Calculated properties

With PBEsol against the same structure relaxed again, we obtain for alpha-TiO (compare: structure) a ΔE (PBEsol) with respect to the trial's reported lower-lying structure of 62 meV/atom.

Calculations on Ba2AlTaO6 (space group Fm-3m) with r2SCAN yield a net spin moment of 0.0 μB per atom.

With HSE06, we obtain for GaPd₂TlSe₄ (space group P4/nmm) a volume of 24 Å³ per atom.

Calculations on Ni₂La₂S (space group R3̄m) with r2SCAN yield a G of 26 GPa and a Young's modulus of 71 GPa.

With r2SCAN+rVV10, we obtain for Cd₄TeSe₃ (space group P4̄3m) a volume of 30 Å³ per atom.

Calculations on Cs₄BeGa₃Ti₃O₁₆As (space group P1) with r2SCAN yield an enthalpy of formation of -2.5 eV/atom.

With r2SCAN, we obtain for ErBO₃ (space group C2/c) an energy gain upon hole self-trapping of 0.72 eV and a hole polaron level depth (ε_pol − E_VBM) of 2.23 eV.

Calculations on a dilute Sb impurity in NiCo₃Si₄ (space group R3) with r2SCAN yield a solution enthalpy ΔH_sol of antimony of 2.78 eV, an antimony solution energy E_sol at saturation of 2.78 eV, a V(cell with one Sb solute) − V(pristine cell) of 10.2 Å3 and a heat of solution at saturation minus that from the element of 0.00 eV.

Calculations on Ag2ZnSiO4 (space group Pc) with the study of doping limits (r2SCAN, against HSE06's band edges) yield a Fermi-level limit for hole doping, measured upward from the top of the valence band of 0.76 eV and an n-type doping limit below the conduction band minimum of 0.13 eV.

Calculations on MgCa₂B₁₂O₂₁ (space group Pm) with r2SCAN yield an enthalpy of formation of -2.7 eV/atom.

Calculations on Sn₂NaK₃O₆ (space group C2/m) with HSE06 yield a computed minimum vertical gap between the valence and conduction bands of 4.50 eV, a computed E_gap with SO coupling of 4.34 eV, a calculated density of 4.62 g/cm3 and an energy relative to competing phases of -7 meV/atom.

With r2SCAN+rVV10, we obtain for LuLaSe₃ (space group Pnma) an enthalpy of formation of -2.2 eV/atom.

With r2SCAN+rVV10, we obtain for Ba₂As (space group R3m) a calculated density of 3.90 g/cm3, an energy relative to competing phases of 179 meV/atom, a cohesive energy of the solid of 3.47 eV/atom and a total DOS at the Fermi energy of 0.34 per eV per atom.

Calculations on ScAlB₂O₆ (space group R3̄) with r2SCAN yield a calculated density of 3.53 g/cm3, an energy relative to competing phases of 2 meV/atom and a cohesive energy of the solid of 6.82 eV/atom.

Calculations on Ir₄TaSb (space group I4/mmm) with r2SCAN yield a calculated density of 16.54 g/cm3, an energy relative to competing phases of 167 meV/atom, a cohesive energy of the solid of 6.94 eV/atom and a total DOS at the Fermi energy of 0.58 per eV per atom.

With r2SCAN, we obtain for InSi₂N₃ (space group Cmc2₁) a volume of 11 Å³ per atom.

With r2SCAN, we obtain for a neutral N vacancy in HfTi3N4 (space group Pm-3m) (N-rich) a defect formation enthalpy ΔH_f of 2.8 eV.

With r2SCAN, we obtain for VTi₂N₃(131) surface (space group C2/m) a surface energy σ of 1.5 J/m2.

Calculations on a neutral vacant S site (Va_S) in ZnCdCa₃As₂S₂ (space group P2₁/m) (S-rich) with r2SCAN+rVV10 yield a defect formation enthalpy ΔH_f of 5.4 eV.

Calculations on CuInSe2 (space group C2/m) with r2SCAN+rVV10 yield a bulk modulus K of 59 GPa. In experiments on CuInSe2 (I-42d), the bulk modulus is 72 GPa (X-ray diffraction in a diamond anvil cell).

Calculations on the (10-10) surface of RbCuAu4 (space group P-6m2) with r2SCAN yield a surface energy σ of 0.7 J/m2.

Calculations on Sn₃PbTe₄ (space group Pm3̄m) with r2SCAN+rVV10 yield a bulk modulus K of 46 GPa.

Calculations on the (10-11) surface of PaNiAs (space group P-6m2) with r2SCAN (remark: on the Ni side of (10−11), nearest to Ni) yield a H₂ dissociated-state energy with the fragments next to each other (r2SCAN meta-GGA) of -2.02 eV.

With r2SCAN+U, we obtain for CaMnFeO4 (space group Pnma) a net spin moment of 0.1 μB per atom.